First-principles data

| Compound | Space group | System | measured | Method | Remark | Result |
|---|---|---|---|---|---|---|
| La3LuS6 | P3m1, #156 | - | - | DFT-PBEsol | - | stiffness matrix element C13 54.91 GPa; stiffness matrix element C33 61.07 GPa; stiffness matrix element C44 42.41 GPa; Poisson's ratio (Voigt–Reuss–Hill average) 0.367; polycrystalline longitudinal sound velocity 4.111 km/s; transverse elastic wave velocity in the polycrystal 1.884 km/s |
| MgAu2GeO4 | I-4, #82 | - | - | TASK | - | density of states within about 0.2 eV of the Fermi energy 0.314 states/eV per atom |
| Fe2Sb2O7 | C2/m, #12 | same cell size and shape as Fe2As2O7 | - | HSE12s | doubtful: it relaxed to a cell whose proportions differ from the given one's by over 8% | maximum local spin moment 3.561 μB |
| CsRb3S2 | P-4m2, #115 | - | - | SevenNet-l3i5 (machine-learned potential) | without LO-TO splitting | maximum zone-center phonon frequency (no LO-TO splitting) 159 cm⁻¹ |
| Ge2Sn3Si2C | Amm2, #38 | - | - | DFT-PBEsol | doubtful: the cell and its end members may not have kept one structure | energy of mixing ΔE_mix (reference states: Ge2Si5C and Ge2Sn5C, both in space group Amm2) 137.3 meV atom⁻¹ |
| BaLaZn2In2 | P-3m1, #164 | - | - | DFT-r2SCAN | doubtful: the cell and its end members may not have kept one structure | energy of mixing ΔE_mix (reference states: BaLaZn4 and BaLaIn4, both in space group P6/mmm) -75.5 meV atom⁻¹ |
| MoAu3 | P63/mmc, #194 | - | - | rMS-RPBEl | - | cell volume per atom 17 Å³ per atom |
| Bi3SbSeTe5 | Cm, #8 | - | - | r2SCAN+D4 | - | formation energy from the elements -0.3 eV per atom |
| BaGeAs2O8 | C2/m, #12 | -3% biaxial strain parallel to (001) | - | PET-MAD-S 1.6 (machine-learned potential) | - | E(ε) − E(0) 16.04 meV atom⁻¹; average in-plane stress (σxx + σyy)/2 (tensile > 0) -6.330 GPa |
| Li2CS3 | P21/m, #11 | - | - | DFT-r2SCAN | - | hole effective mass (harmonic mean over directions) 1.455 m_0 |
| Li6S2Se | I4/mmm, #139 | - | - | LDA (VWN) | doubtful | average electron effective mass 0.39 m_0 |
| V2Pd | P4/nmm, #129 | - | - | vdW-DF-cx | - | cell volume per atom 14 Å³ per atom |
| MgMoN2 | P63mc, #186 | - | - | RPA@r2SCAN | doubtful: it includes the strain energy of another functional's geometry | formation energy from the elements -0.6 eV per atom |
| Eu4AgAs | Cmmm, #65 | - | - | HISS | - | spin polarization near the Fermi level 28.59 %; maximum local spin moment 7.144 μB |
| SrSi2-type BaSi2 | - | - | BaSi2 (Pnma): bulk modulus 27.9 GPa | PET-OMAD-S (machine-learned potential) | - | bulk modulus B0 51 GPa |
| gamma-MoC | P-6m2 | +1% biaxial strain in the (0001) plane | - | DFT-r2SCAN | without LO-TO splitting | maximum zone-center phonon frequency (no LO-TO splitting) 593 cm⁻¹ |
| SrMg2As2 | P-3m1, #164 | - | - | B3LYP | - | calculated min. direct gap 2.921 eV |
| rock-salt PbSe | Fm-3m | -1.2% biaxial strain in the (110) plane | - | DFT (LDA) | - | lowest zone-centre optic mode frequency (negative when imaginary) 54.23 cm⁻¹ |
| LaInGaSn | Pmmm, #47 | - | - | DFT-PBEsol | without LO-TO splitting | maximum zone-center phonon frequency (no LO-TO splitting) 159 cm⁻¹ |
| MgZn2Ge3As6 | C2 | - | - | r2SCAN+SOC | - | formation energy from the elements -0.2 eV per atom |
| MgCdZn2Te4 | R3m, #160 | - | - | DFT-PBEsol | - | average electron effective mass 0.09 m_0 |
| WMoPt2 | Pmmm, #47 | - | - | PET-OMAD-S (machine-learned potential) | - | Voigt–Reuss–Hill shear modulus 155.3 GPa; modulus of elasticity (Hill average) 396.3 GPa; Poisson's ratio (Voigt–Reuss–Hill average) 0.276; polycrystalline longitudinal sound velocity 5.194 km/s; transverse elastic wave velocity in the polycrystal 2.889 km/s; θD from elastic constants 388.8 K |
| ScGaAlN3 | I4mm, #107 | -1.6% uniaxial deformation along [001] | - | DFT-r2SCAN | - | unit cell dimension a 3.072 Å; c-axis lattice parameter 12.45 Å; mass density 5.193 g/cc; average nearest-neighbour interatomic distance 2.005 Å; distance from gallium to the closest atom in its first coordination shell 1.979 Å; average lateral strain 0.539 % |
| CsRbLiSb | P21/m, #11 | - | - | DFT-HSE06 | - | calculated Eg 1.5 eV |